DFT results

1. TiNbGa6 [No. 123]: WC density of states within about 0.2 eV of the Fermi level 0.234 states/eV per atom
2. CaYRh2 [Fm-3m]: GGA-PBEsol phonon-limited resistivity at 300 K 4.2 μΩ cm
3. BaMgPF [No. 129]: GGA-PBEsol static permittivity 14.5
4. Lu3Pd6AgAu2 [No. 12]: HSE density of states within about 0.4 eV of the Fermi level 0.206 states/eV per atom, energy of mixing from LuPd2Ag and LuPd2Au in the P4/mmm structure -1.289 meV/atom
5. ordered Ta0.5Nb1.5CP [No. 156]: PET-OMat-S (machine-learned potential) volume 13.8 Å³/atom
6. BaMgAu2Sn [No. 119]: GGA-PBEsol elastic constant C33 81.56 GPa, elastic constant C44 26.19 GPa, Poisson's ratio (Hill average) 0.359, longitudinal speed of sound in a polycrystal 3.165 km/s, transverse speed of sound in a polycrystal 1.483 km/s, elastic Debye temperature 170.3 K
7. Cs2NaRhCl6 [No. 225]: PET-MAD-S 1.6 (machine-learned potential) shear modulus (Hill average) 15.69 GPa, Young's modulus (Hill average) 38.85 GPa, elastic constant C11 46.47 GPa, elastic constant C12 13.82 GPa, elastic constant C44 15.28 GPa, Poisson's ratio (Hill average) 0.238
8. NiPtAl2 [No. 225]: EAM (force field) lowest optical phonon at the zone centre (negative if imaginary) 128.0 cm⁻¹
9. Ta2NbRu [No. 225]: TPSS density of states within about 0.2 eV of the Fermi level 0.648 states/eV per atom, mean Fermi velocity 4.871 10⁵ m/s
10. L10 iron platinum: AM05 volume 13.4 Å³/atom; vs experiment: volume 13.70 Å³/atom (diffraction)
11. AlNH2 [No. 8]: HSE06+D3(BJ) calculated band gap 5.59 eV
12. MgIn2Se4 (magnesium indium selenide) [No. 82]: r²SCAN lattice constant a 5.888 Å, lattice constant c 11.66 Å, density 4.683 g/cm³, mean distance to the nearest neighbour 2.593 Å, mean distance from Se to its 3 nearest neighbours 2.599 Å
13. AlS [Pnnm]: HSE calculated band gap 2.68 eV
14. PdSO4 (palladium sulfate) [No. 15]: DD-RSH-CAM calculated smallest direct gap 5.290 eV
15. ordered Ga0.75Al0.25N [No. 121], +2.4% biaxial strain in the (001) plane, other dimensions held: r²SCAN calculated smallest direct gap 2.409 eV; vs experiment: Ga0.75Al0.25N (alloy, P63mc): band gap 3.95 eV (film, 106 nm, 300 K, spectroscopic ellipsometry)
16. HfZr2NbN4 [No. 156]: GGA-PBEsol elastic constant C33 549.4 GPa, elastic constant C44 131.9 GPa, Poisson's ratio (Hill average) 0.261, longitudinal speed of sound in a polycrystal 7.309 km/s, transverse speed of sound in a polycrystal 4.154 km/s, elastic Debye temperature 612.2 K
17. Sr4SnTe5 [I4/mmm], +1.5% uniaxial strain along [001], other dimensions held: r²SCAN (remark: without LO-TO splitting) top optical phonon 133 cm-1
18. ordered In0.75Al0.25Sb0.5As0.5 [No. 160], -1.2% biaxial strain in the (0001) plane: MACE-MPA-0 (machine-learned potential) lowest optical phonon at the zone centre (negative if imaginary) 27.83 cm⁻¹
19. NaAgF6 [No. 148], -1% uniaxial strain along [1-100]: HSE calculated band gap 3.60 eV
20. FrLuSe2 [No. 166], -0.8% biaxial strain in the (10-10) plane: r²SCAN lowest optical phonon at the zone centre (negative if imaginary) 45.18 cm⁻¹, mean electronic relative permittivity 5.329, long-wavelength refractive index (mean over directions) 2.308
21. ordered Mg0.2Cd0.8O [No. 82]: r²SCAN lattice constant a 7.829 Å, lattice constant c 4.982 Å, density 6.025 g/cm³, mean distance to the nearest neighbour 2.082 Å, mean distance from Cd to its 4 nearest neighbours 2.198 Å
22. Zr2HfNbSe8 [No. 12], +2% biaxial strain in the (100) plane, other dimensions held: rVV10 (remark: without LO-TO splitting) top optical phonon 236 cm-1
23. GaAl7N4Sb4 [R3m]: r²SCAN volume 17.8 Å³/atom
24. Sr3ZnO4 [No. 65]: rigid-ion Morse (force field) (remark: doubtful: it relaxed to a cell whose proportions differ from the given one's by over 8%) bulk modulus 73 GPa
25. KRbIn2As2O [No. 8]: GGA-PBEsol transverse speed of sound in a polycrystal 1.916 km/s, elastic Debye temperature 212.8 K
26. Ti2Cr [No. 63]: AM05 density of states within about 0.2 eV of the Fermi level 1.412 states/eV per atom
27. TlBiS2 (thallium bismuth sulfide) [No. 166]: HSE energy of formation -0.42 eV/atom
28. Al7As4Sb3 [No. 160]: r²SCAN energy of formation -0.43 eV/atom
29. Cr5S4 [I4/m]: GGA-PBEsol (remark: not the ground state) net moment 0.23 μB/atom
30. defect chalcopyrite magnesium gallium selenide: SevenNet-0 (machine-learned potential) bulk modulus 33 GPa
31. SiBr3 (hexabromodisilane) [No. 148], at 4 GPa: rVV10 volume 27.0 Å³/atom; vs experiment: SiBr3 (C2/m) at ambient pressure: volume 33.76 Å³/atom (173 K, diffraction)
32. t-selenium, -1.5% biaxial strain in the (10-10) plane: HSE06+D3 volume 29.3 Å³/atom; vs experiment: unstrained Se (P3221): volume 27.10 Å³/atom (diffraction)